Simulation summary

DFT-HSE06 gives Ge5Si3 (R3m) a theoretical minimum vertical band gap of 1.284 eV.
DFT-r2SCAN gives rhombohedral BaCN2 (No. 166) (-0.5% biaxial strain in the (0001) plane) a theoretical minimum vertical band gap of 4.253 eV.
DFT-HSE06 gives KCa2InCl6 (R3) (on the lattice of KCa2InBr6) a theoretical minimum vertical band gap of 5.083 eV.
DFT-HSE06 gives trigonal Al2AsGa2P3 (No. 156) a theoretical minimum vertical band gap of 2.183 eV.
DFT-HSE06 gives black orthorhombic CsI3Pb (-1% biaxial strain in the (001) plane) a theoretical minimum vertical band gap of 3.320 eV, a strain-induced change in total energy of 0.580 meV atom⁻¹ and a mean in-plane stress (negative in compression) of -0.199 GPa.
LAK gives rhombohedral InSe2Tl (No. 160) a theoretical minimum vertical band gap of 1.327 eV. Measurements on InSe2Tl (TlSe type, I4/mcm) find a smallest direct gap of 1.36 eV (single crystal, forbidden direct transition fit, optical absorption).
GW (G0W0 from HSE06) predicts that wurtzite BeO (No. 186) (+2% uniaxial strain along [1-100], other dimensions held) has a theoretical minimum vertical band gap of 10.96 eV. When unstrained BeO (wurtzite, P63mc) is measured, the band gap is 10.6 eV.
PBEsol0 gives Si2SSe3 (C2) a theoretical minimum vertical band gap of 4.085 eV.
DD-PBE0 gives rhombohedral AuBr6Cs (No. 148) a theoretical minimum vertical band gap of 1.657 eV.
B1WC gives Zn4Se3Te (R3m) a theoretical minimum vertical band gap of 1.395 eV.
DFT-HSE06 predicts that tetragonal BeCdP4Pb2 (No. 82) (on the lattice of BeCdSn2P4) has a theoretical minimum vertical band gap of 0.667 eV.
DFT-HSE06 gives triclinic B2O3PbS3Zr (No. 1) a theoretical minimum vertical band gap of 3.498 eV.